Compound, Space group, Case, Method, Result, experiment
indium arsenide, "P6₃mc, hexagonal", same cell size and shape as InSb, SevenNet-l3i5 (machine-learned potential), c44 17.30 GPa; Poisson's ratio (Hill) 0.031; longitudinal sound velocity vl (polycrystalline) 2.965 km/s; transverse elastic wave velocity in the polycrystal 2.062 km/s; ΘD (elastic) 201.0 K, "unstrained InAs (F-43m): Poisson's ratio = 0.28 (polycrystal), longitudinal speed of sound = 4.35 km/s, transverse speed of sound = 2.35 km/s; unstrained InAs (sphalerite, F-43m): Debye temperature = 249 K"
Zn₆SSe₄Te, "P3m1, trigonal", -, PET-OMat-S (machine-learned potential), c44 23.20 GPa; Poisson's ratio (Hill) 0.288; longitudinal sound velocity vl (polycrystalline) 4.232 km/s; transverse elastic wave velocity in the polycrystal 2.309 km/s; ΘD (elastic) 265.9 K, -
Mo₃Ni₂Si₁₀, "I4/mmm, tetragonal", -, PET-OMat-S (machine-learned potential), c44 114.2 GPa; Poisson's ratio (Hill) 0.251; longitudinal sound velocity vl (polycrystalline) 7.495 km/s; transverse elastic wave velocity in the polycrystal 4.321 km/s; ΘD (elastic) 583.7 K, -
Pb₅OS₄, "I4/mmm, tetragonal", -, MACE-MPA-0 (machine-learned potential), c44 11.91 GPa, -
InGaAl₂Sb₄, "P-4m2, tetragonal", -, PET-MAD-S 1.6 (machine-learned potential), c44 32.41 GPa; Poisson's ratio (Hill) 0.280; Vickers hardness HV from an empirical formula 3.736 GPa; longitudinal sound velocity vl (polycrystalline) 4.062 km/s; transverse elastic wave velocity in the polycrystal 2.245 km/s; ΘD (elastic) 237.9 K, -
MnFe2, P-3m1, -, MEAM (force field), c44 62.99 GPa; Poisson's ratio (Hill) 0.277; longitudinal sound velocity vl (polycrystalline) 5.685 km/s; transverse elastic wave velocity in the polycrystal 3.159 km/s; ΘD (elastic) 458.6 K, -
platinum, -, -, LDA, c44 96.63 GPa, C44 = 77 GPa (extrapolated to 0 K)
Mg₂ZrGeO₆, "R3, rhombohedral", -, SevenNet-0 (machine-learned potential), c44 63.33 GPa; Poisson's ratio (Hill) 0.284; longitudinal sound velocity vl (polycrystalline) 7.063 km/s; transverse elastic wave velocity in the polycrystal 3.878 km/s; ΘD (elastic) 578.5 K, -
nevskite (BiSe), P-3m1, -, PBE+D3(BJ), c44 31.65 GPa; Poisson's ratio (Hill) 0.276, -
LaAg₃Si₂, "P6/mmm, hexagonal", -, PET-OMAD-S (machine-learned potential), c44 24.93 GPa, -
B2 ZrRu, -, -, PBE, c44 68.95 GPa; Poisson's ratio (Hill) 0.305; longitudinal sound velocity vl (polycrystalline) 5.761 km/s; transverse elastic wave velocity in the polycrystal 3.050 km/s; ΘD (elastic) 390.6 K, -
wurtzite GaAs, P63mc, -, SevenNet-l3i5+D3(BJ) (machine-learned potential), c44 21.91 GPa; Poisson's ratio (Hill) 0.314; Vickers hardness HV from an empirical formula 4.083 GPa; longitudinal sound velocity vl (polycrystalline) 4.356 km/s; transverse elastic wave velocity in the polycrystal 2.270 km/s; ΘD (elastic) 266.3 K, "GaAs (F-43m): Knoop hardness = 731 kgf/mm² (298 K), longitudinal speed of sound = 5.12 km/s, transverse speed of sound = 3.35 km/s (single crystal, 300 K, piezoelectrically active shear mode); GaAs (cubic, F-43m): Debye temperature = 344 K; GaAs (sphalerite, F-43m): Poisson's ratio = 0.29"
Fe₅Co₆Pt₂Cu, "P4mm, tetragonal", -, EAM (force field), c44 124.5 GPa, -
ordered Ta₀.₈Nb₀.₂N, "P-6m2, hexagonal", -, PET-MAD-S 1.6 (machine-learned potential), c44 208.0 GPa; Poisson's ratio (Hill) 0.177; longitudinal sound velocity vl (polycrystalline) 6.419 km/s; transverse elastic wave velocity in the polycrystal 4.020 km/s; ΘD (elastic) 597.0 K, -
SrMg, "Pm-3m, cubic", same cell size and shape as SrHg, PBE, c44 25.92 GPa; Poisson's ratio (Hill) 0.290; longitudinal sound velocity vl (polycrystalline) 4.188 km/s; transverse elastic wave velocity in the polycrystal 2.278 km/s; ΘD (elastic) 237.2 K, -
Rh, Fm-3m, -, optB88-vdW, c44 180.8 GPa; Poisson's ratio (Hill) 0.258; longitudinal sound velocity vl (polycrystalline) 6.205 km/s; transverse elastic wave velocity in the polycrystal 3.546 km/s; ΘD (elastic) 483.8 K, "C44 = 184 GPa (single crystal), Poisson's ratio = 0.258, longitudinal speed of sound = 6190 m/s (fcc, 293 K), transverse speed of sound = 3470 m/s, Debye temperature = 478 K (from elastic constants)"
Li₄BaSe₂I₂, "P4/mmm, tetragonal", -, MACE-MPA-0 (machine-learned potential), c44 6.76 GPa; Poisson's ratio (Hill) 0.296; longitudinal sound velocity vl (polycrystalline) 3.234 km/s; transverse elastic wave velocity in the polycrystal 1.740 km/s; ΘD (elastic) 184.4 K, -
Mo₄SSe₃Te₄, "P3m1, trigonal", -, PET-OMat-S+D3(BJ) (machine-learned potential), c44 18.39 GPa, -
scandium(III) selenide, "R-3m, rhombohedral", -, PET-OMat-S+D3(BJ) (machine-learned potential), c44 14.86 GPa; Poisson's ratio (Hill) 0.246, -
ordered In₁.₅Al₀.₅O₃, "R3, rhombohedral", -, SevenNet-0 (machine-learned potential), c44 59.82 GPa; Poisson's ratio (Hill) 0.323; longitudinal sound velocity vl (polycrystalline) 6.167 km/s; transverse elastic wave velocity in the polycrystal 3.151 km/s; ΘD (elastic) 458.9 K, -
Cs₂SnPCl, "P-6m2, hexagonal", -, PET-OMat-S (machine-learned potential), c44 3.35 GPa; Poisson's ratio (Hill) 0.390, -
CdZnO2, P-4m2, -, PET-OMat-S (machine-learned potential), c44 43.24 GPa; Poisson's ratio (Hill) 0.373; longitudinal sound velocity vl (polycrystalline) 4.967 km/s; transverse elastic wave velocity in the polycrystal 2.235 km/s; ΘD (elastic) 307.4 K, -
Ga₈Te₂Se₃S₃, "P3m1, trigonal", -, PET-OMat-S+D3(BJ) (machine-learned potential), c44 10.17 GPa, -
Ti, Fm-3m, -, PBEsol, c44 57.09 GPa, -